1. stishovite (SiO<sub>2</sub>) (space group P4<sub>2</sub>/mnm, tetragonal), uniaxial strain ∥ [100]: +3%: GGA-PBEsol energy relative to the unstrained structure 6.540 meV atom⁻¹, applied uniaxial stress (σ > 0 for tension) 9.227 GPa
2. YHg (space group Pm-3m), +1% biaxial strain in the (001) plane: vdW-DF-cx atomic volume 24.3 Å3/atom; vs observed: unstrained YHg (Pm-3m): volume 24.92 Å³/atom (diffraction)
3. NbMo (space group Cmm2, orthorhombic), (001)-plane biaxial strain: -1%: r²SCAN longest Mo bond length in the first coordination shell 3.223 Å, lattice strain perpendicular to the (001) planes 1.078 %
4. ordered Sn<sub>0.5</sub>Ge<sub>0.5</sub>O (space group P4/nmm, tetragonal), (001)-plane biaxial strain: +0.8%: LDA (VWN) m<sub>e</sub>* 0.29 m_e
5. ordered Ge<sub>0.25</sub>Sn<sub>0.75</sub>O<sub>2</sub> (space group Pmmm, orthorhombic): GGA-PBEsol theoretical min. direct gap 0.713 eV
6. AlNO<sub>4</sub> (space group P3<sub>2</sub>21, trigonal): MACE-MPA-0 (machine-learned potential) atomic volume 10.3 Å3/atom
7. GeSi<sub>2</sub>O<sub>6</sub> (space group C2, monoclinic), (001)-plane biaxial strain: +1%: HSEsol theoretical min. direct gap 6.559 eV
8. MgMnS<sub>2</sub> (space group P-4m2, tetragonal): TPSS maximum local spin moment 4.182 Bohr magnetons
9. Ba2HfReO6 (space group P4/mmm), +2.25% shear strain between [110] and [001]: PET-OMat-S (machine-learned potential) energy relative to the unstrained structure 1.682 meV atom⁻¹, shearing stress 1.701 GPa
10. Hg2SnSe2Te (space group I4/mmm): MACE-MPA-0 (machine-learned potential) atomic volume 27.2 Å3/atom
11. ScPb<sub>2</sub>NbO<sub>6</sub> (space group Amm2, orthorhombic): WC hole effective mass (harmonic mean over directions) 0.596 m_e
12. AgIn (space group R-3m, rhombohedral): GGA-PBEsol density 9.239 g/cc, average nearest-neighbor distance ⟨d<sub>NN</sub>⟩ 2.941 Å, a-axis lattice constant 3.168 Å, lattice parameter c 13.82 Å, Ag-site bond length averaged over the 6 nearest neighbours 2.941 Å
13. ordered Hf<sub>0.25</sub>Ti<sub>0.75</sub>O<sub>2</sub> (space group Cm, monoclinic), shear strain of +1.2% between the [001] and [010] directions: r²SCAN (remark: doubtful: the k-points may have missed a band edge, or a crossing of bands) theoretical min. direct gap 3.443 eV
14. VTaCN (space group P3m1, trigonal): GGA-PBEsol DOS within ~0.2 eV of E<sub>F</sub> 0.658 states/eV per atom, mean Fermi velocity ⟨v<sub>F</sub>⟩ 2.905 10⁵ m/s
15. ordered SnZr<sub>0.5</sub>Ti<sub>0.5</sub>O<sub>3</sub> (space group Amm2, orthorhombic), (001) biaxial strain, ε<sub>∥</sub> = +1.5%, ε<sub>⊥</sub> = 0: DFT-LDA theoretical min. direct gap 1.986 eV
16. TiSnS<sub>4</sub> (space group Imma, orthorhombic): PET-OMAD-S (machine-learned potential) E<sub>f</sub> -0.84 eV/atom